{"compound": "TaW4", "space_group": "Fmmm, No. 69", "method": "PET-OMat-S (machine-learned potential)", "bulk elastic modulus [GPa]": 272}
{"compound": "Ga5P2As2Sb", "space_group": "Imm2", "method": "GGA-PBEsol", "bulk elastic modulus [GPa]": 70}
{"compound": "NbFeSb", "space_group": "F-43m", "method": "WC", "bulk elastic modulus [GPa]": 182}
{"compound": "O5WZr", "space_group": "C2, No. 5", "system": "C2-ordered", "method": "MACE-MPA-0 (machine-learned potential)", "bulk elastic modulus [GPa]": 171}
{"compound": "pyrite-type ruthenium diselenide", "method": "PBE+D3(BJ)", "bulk elastic modulus [GPa]": 153}
{"compound": "LiMg2Pt", "space_group": "Fm-3m", "method": "PET-OMAD-S (machine-learned potential)", "bulk elastic modulus [GPa]": 72}
{"compound": "gold", "space_group": "Fm-3m, No. 225", "method": "GGA-PBEsol", "bulk elastic modulus [GPa]": 176, "measured": "bulk modulus = 167 GPa"}
{"compound": "In3GaAs3Bi", "space_group": "Amm2", "method": "LDA", "bulk elastic modulus [GPa]": 53}
{"compound": "YInN2", "space_group": "P4/nmm", "system": "on the lattice of ScInN2", "method": "GGA-PBE", "bulk elastic modulus [GPa]": 260}
{"compound": "HgZn5STe5", "space_group": "P3m1", "method": "r²SCAN", "bulk elastic modulus [GPa]": 50}
{"compound": "C2Co3Hf", "space_group": "P6/mmm, No. 191", "method": "MACE-MPA-0 (machine-learned potential)", "bulk elastic modulus [GPa]": 316}
{"compound": "MnNNb", "space_group": "I-4m2, No. 119", "method": "MACE-MPA-0 (machine-learned potential)", "bulk elastic modulus [GPa]": 120}
{"compound": "C6Si5Ta", "space_group": "P3m1, No. 156", "method": "PET-OMat-S (machine-learned potential)", "bulk elastic modulus [GPa]": 202}
{"compound": "N5Sc3Y2", "space_group": "Immm, No. 71", "method": "PET-MAD-S 1.6 (machine-learned potential)", "bulk elastic modulus [GPa]": 167}
{"compound": "B20 iron monosilicide", "method": "GGA-PBEsol", "bulk elastic modulus [GPa]": 240, "measured": "bulk modulus = 184.7 GPa (B20, powder, 300 K, X-ray diffraction in diamond anvil cell)"}
{"compound": "cubic vanadium nitride", "method": "PET-OMAD-S (machine-learned potential)", "bulk elastic modulus [GPa]": 322, "measured": "VN (B1, Fm-3m): bulk modulus = 268 GPa (film on MgO substrate, may not reflect bulk value)"}
{"compound": "HfO6RuSn2", "space_group": "C2/m, No. 12", "method": "MACE-MPA-0 (machine-learned potential)", "bulk elastic modulus [GPa]": 174}
{"compound": "NbNi3", "space_group": "Pm-3m, No. 221", "method": "GGA-PBE", "bulk elastic modulus [GPa]": 201}
{"compound": "CuSi4Ti2Zn", "space_group": "P-4m2, No. 115", "method": "PET-OMAD-S (machine-learned potential)", "bulk elastic modulus [GPa]": 128}
{"compound": "β-mercury sulfide", "method": "MACE-MPA-0 (machine-learned potential)", "bulk elastic modulus [GPa]": 48, "measured": "HgS (phase not stated): bulk modulus = 68.6 GPa"}
{"compound": "Cd3Na2Te4", "space_group": "P-43m, No. 215", "method": "GGA-PBEsol", "bulk elastic modulus [GPa]": 29}
{"compound": "ordered Ge0.75Si0.25", "space_group": "P-4m2, No. 115", "method": "SevenNet-0 (machine-learned potential)", "bulk elastic modulus [GPa]": 59}
{"compound": "In2AlP3", "space_group": "P3m1", "method": "r²SCAN", "bulk elastic modulus [GPa]": 75}
{"compound": "body-centered cubic vanadium", "method": "RPBE", "bulk elastic modulus [GPa]": 171, "measured": "bulk modulus = 158 GPa"}